DFT-r2SCAN gives Ta2WAl [P4/mmm, #123] a volume of 17 Å³/atom.
DFT-HSE06 predicts that Zr2Fe3W [R-3m, #166] has a volume of 16 Å³/atom.
PET-OMat-S (machine-learned potential) predicts that Sr2LiAgIn4Sn2 [Amm2, #38] (SL with (m, n) = (1, 1)) has a volume of 28 Å³/atom.
DFT-PBEsol gives Sc4AuCu2Cd [R-3m, #166] a volume of 18 Å³/atom.
DFT-r2SCAN gives KInO2 [P6_3/mmc, #194] a volume of 15 Å³/atom.
PET-OMat-S (machine-learned potential) gives Mo2RhCu5 [Amm2, #38] a volume of 13 Å³/atom.
DFT-PBEsol gives A-type Nd2O3 a volume of 14 Å³/atom. In experiments on Nd2O3 (P321), the volume is 15.35 Å³/atom (diffraction).
DFT-PBEsol gives Ca2PN3 [Cmc2_1, #36] a volume of 14 Å³/atom.
DFT-r2SCAN predicts that Ba2Sr3Pt [Immm] has a volume of 51 Å³/atom.
DFT-r2SCAN gives Fe4CoIr7 [Cmmm, #65] (remark: not the ground state; doubtful) a volume of 13 Å³/atom.
SevenNet-0 (machine-learned potential) predicts that NbVMoAl [Ama2, #40] has a volume of 16 Å³/atom.
DFT-PBEsol predicts that rock-salt CdSe has a volume of 22 Å³/atom. Experiment gives CdSe (P63mc) a volume of 28.05 Å³/atom (diffraction).
PET-OMat-S (machine-learned potential) predicts that Hf2Ni8AgHg [Pmn21] (2 + 2 superlattice) has a volume of 13 Å³/atom.
DFT-r2SCAN gives cubic CaSiO3 perovskite [Pm-3m] a volume of 9 Å³/atom. Experiment gives CaSiO3 (P-1) a volume of 12.56 Å³/atom (diffraction).
DFT-r2SCAN predicts that quaternary Heusler MnFeCoGa [F-43m, #216] (SL with (m, n) = (1, 1)) has a volume of 12 Å³/atom.
mBEEF predicts that Cr3Mo3Si2 [R32, #155] (SL with (m, n) = (1, 1)) has a volume of 13 Å³/atom.
DFT-PBEsol gives TiGeO4 [P21] (4 + 4 superlattice) a volume of 18 Å³/atom.
DFT-PBEsol predicts that Hf2ZrGeN4O2 [P4mm, #99] (SL with (m, n) = (1, 1)) has a volume of 16 Å³/atom.
DFT-r2SCAN gives Hf2OsAl3 [P6_3/mmc, #194] a volume of 17 Å³/atom.
DFT-PBEsol gives Mn2Mo2Fe [P4/n, #85] (SL with (m, n) = (2, 2)) a volume of 13 Å³/atom.
PET-OMat-S (machine-learned potential) gives SnSiC [I-4m2] a volume of 17 Å³/atom.
EAM (force field) predicts that Fe2CoPt [I4/mmm, #139] has a volume of 12 Å³/atom.
DFT-PBEsol predicts that MoWCo8Pt2 [P-4m2, #115] (SL with (m, n) = (1, 1)) has a volume of 12 Å³/atom.
SevenNet-0 (machine-learned potential) predicts that B2 PdCu [Pm-3m] has a volume of 14 Å³/atom. Measurements on it find a volume of 13.34 Å³/atom (diffraction).
DFT-PBEsol gives NiTi [P21/m] a volume of 13 Å³/atom. Experimentally, it has a volume of 13.64 Å³/atom (diffraction).
HSEsol predicts that Hf2Sn [I4/mmm, #139] has a volume of 21 Å³/atom.
EAM (force field) predicts that Ta3Au [P4/mmm, #123] (remark: doubtful: it relaxed to a cell whose proportions differ from the given one's by over 8%) has a volume of 18 Å³/atom. Experimentally, Ta3Au (Pm-3n) has a volume of 17.78 Å³/atom (diffraction).
DFT-r2SCAN predicts that V6GaNi [P-4m2, #115] (SL with (m, n) = (2, 2)) has a volume of 13 Å³/atom.
DFT (LDA) gives ZrAuGa [P6_3/mmc, #194] a volume of 17 Å³/atom.
SevenNet-l3i5+D3(BJ) (machine-learned potential) predicts that Ca6SnGeO2 [Pmma, #51] (SL with (m, n) = (2, 2)) has a volume of 21 Å³/atom.
DFT-r2SCAN predicts that La2S3 [P2_1/m, #11] has a volume of 27 Å³/atom. Experimentally, La2S3 (Pnma) has a volume of 25.78 Å³/atom (diffraction).
SevenNet-l3i5 (machine-learned potential) gives Li2Au2Ni [P4/mmm, #123] (SL with (m, n) = (1, 1)) a volume of 15 Å³/atom.